First-principles data

DFT (PBEsol) run on (100)-oriented tetragonal Cd₃SeTe₂ surface [I4̄m2], thickness t = 9.0 Å finished: ionization energy = 5.34 eV
r²SCAN+rVV10 run on monoclinic ordered W₀.₅Mo₀.₅O₃ [Pm], nanosheet, layer number N = 1 (remark: doubtful) finished: ionization energy = 9.18 eV
PBE+rVV10L run on rhombohedral WS₂, nanosheet, layer number N = 1 finished: ionization energy = 5.73 eV; vs observed: WS2 (R3m): ionisation energy 5.74 eV (film, 1 layer)
DFT (LDA) run on GeO [P4/nmm], sheet, 3 layers finished: ionization energy = 5.14 eV
DFT (r2SCAN) run on (101̄1)-oriented trigonal Al₂SrSi₂ surface [P3̄m1], thickness t = 6.5 Å finished: ionization energy = 3.59 eV
hybrid DFT (HSE06) run on Sn₃SSe₅, antimony dopant on a selenium site (Sb(Se)) (site 3 of 5) in a sheet, site fraction 1/15 (remark: doubtful) finished: ionization energy = 5.64 eV
HSE03 run on (112̄0)-oriented trigonal AlGaNP surface [P3m1], thickness t = 5.2 Å finished: ionization energy = 5.73 eV
DFT (LDA) run on Sb2Se2Te [R3m], sheet, 1 layer (remark: doubtful) finished: ionization energy = 5.01 eV
DFT (LDA) run on monoclinic ordered Sn₀.₂₅Ge₀.₇₅Se [P2₁/m], nanosheet, layer number N = 1 (remark: doubtful) finished: ionization energy = 4.66 eV
DFT (r2SCAN) run on LaSO [Cmce], (110) surface, 8.0 Å film finished: ionization energy = 3.93 eV
HSE06@PBE run on Bi3SbS3Te3 [Pm], sheet, 1 layer (remark: doubtful) finished: ionization energy = 5.92 eV
DFT (PBE) run on (010)-oriented monoclinic ordered Ge₀.₅Si₀.₅O₂ surface [P2₁/c], thickness t = 6.6 Å finished: ionization energy = 8.46 eV
DFT (r2SCAN) run on ordered Al₀.₅In₀.₅Te₀.₅Se₀.₅, nanosheet (remark: doubtful) finished: ionization energy = 5.47 eV
PBE0@PBE run on SrSbBr [Fdd2], (100) surface, 3.7 Å film (remark: doubtful: the cells may differ in a second way, such as a distortion that only some of them made, so their differences needn't come from the stated change) finished: ionization energy = 5.28 eV
LDA+U run on (001)-oriented baddeleyite TiO₂ surface, thickness t = 4.9 Å (remark: doubtful: the cells may differ in a second way, such as a distortion that only some of them made, so their differences needn't come from the stated change) finished: ionization energy = 7.52 eV; vs observed: TiO2 (P42/mnm): ionisation energy 7.57 eV (single crystal, (001) face, UPS work function plus XPS valence-band edge)
DFT (r2SCAN) run on (010)-oriented orthorhombic Bi₃Al₂Ga surface [Imm2], thickness t = 20.2 Å finished: ionization energy = 4.37 eV